crystal; symmetry; case; functional; remark; result; measured
Sn₃STe₂; Cm, #8; -; PET-OMat-S (machine-learned potential); -; "Hill-averaged shear modulus G_H 15.38 GPa; Hill-averaged Young's modulus 39.27 GPa; ν_VRH 0.277; polycrystalline longitudinal sound velocity 2.921 km s⁻¹; polycrystalline shear wave velocity 1.622 km s⁻¹; Debye temperature derived from elastic moduli 172.2 K"; -
TiWMn₄; P-3m1, #164; -; r²SCAN; -; "near-Fermi-level density of states (DOS, window half-width ≈ 0.4 eV) 1.264 states/eV per atom; Hill-averaged shear modulus G_H 85.58 GPa; Hill-averaged Young's modulus 232.9 GPa; C11 397.1 GPa; C12 245.3 GPa; C13 195.7 GPa"; -
barium molybdate; I4₁/a, #88; under 16 GPa; HSE06; -; calculated bandgap energy 5.60 eV; BaMoO4 (scheelite, I41/a) at ambient pressure: optical gap = 4.5 eV (powder, ball-milled 5 h at 500 rpm, crystallite size 24 nm, UV-Vis absorption)
K2MnBr4; I4/mmm; -; PBEsol; not the ground state; frequency of the lowest Γ-point optical mode (negative values denote imaginary frequencies) 24.83 1/cm; -
C₅H₁₀N₂NiO₈; P-1, #2; -; rVV10; -; maximum atom-resolved spin moment 1.635 μ_B; -
AuGaS₂; I-42d, #122; -; r²SCAN; -; harmonic average of the effective mass of holes over crystal directions 0.193 mₑ; -
Cu₂NiSn; P4/nmm, #129; -; r²SCAN; -; atomic volume 13.5 Å³/atom; Cu2NiSn (Fm-3m): volume = 13.26 Å³/atom (diffraction)
SrCo₃; R-3m, #166; -; r²SCAN; -; "near-Fermi-level density of states (DOS, window half-width ≈ 0.2 eV) 0.501 states/eV per atom; Fermi velocity averaged over the Fermi surface 5.067 10⁵ m/s; degree of spin polarisation around E_F -34.39 %; maximum atom-resolved spin moment 1.820 μ_B"; -
V6Ga2C; I4/mmm; +1.5% biaxial strain in the (100) plane, other dimensions held; r²SCAN; -; "mean NN distance 2.176 Å; shortest bond length from C to its first coordination sphere 1.992 Å; longest C–X distance (X = first-shell neighbor) 2.055 Å"; -
Zr2PtS6; P-31m; +1% biaxial strain in the (0001) plane; HSE06+D3; -; relative change in the (0001) interplanar spacing -0.631 %; -
CuZn2AlTe4; Aem2; -; optB86b-vdW; doubtful: it includes the strain energy of another functional's geometry; ΔE vs. I-42m order 9.338 meV per atom; -
Rb₂SBr₄; I4/mmm, #139; shear strain of +3% between the [100] and [001] directions; r²SCAN; doubtful: two programs disagree under PBEsol; harmonic average of the effective mass of holes over crystal directions 6.672 mₑ; -
ordered ZnGa₀.₅In₀.₅; Pmma, #51; using the Zn₂GaAl cell parameters; optB88-vdW; -; near-Fermi-level density of states (DOS, window half-width ≈ 0.2 eV) 0.299 states/eV per atom; -
calcium nickel nitride; P4/mmm, #123; +1.6% uniaxial deformation along [001]; mTASK; -; "near-Fermi-level density of states (DOS, window half-width ≈ 0.2 eV) 0.467 states/eV per atom; Fermi velocity averaged over the Fermi surface 4.982 10⁵ m/s"; -
silver indium sulfide; R-3m, #166; under 4 GPa; HSE06; -; relative change in volume ΔV/V_0 -4.833 %; -
Ti₆IrBi; Pm-3, #200; under 6 GPa; PBEsol+DMFT; -; calculated bandgap energy 0.00 eV; -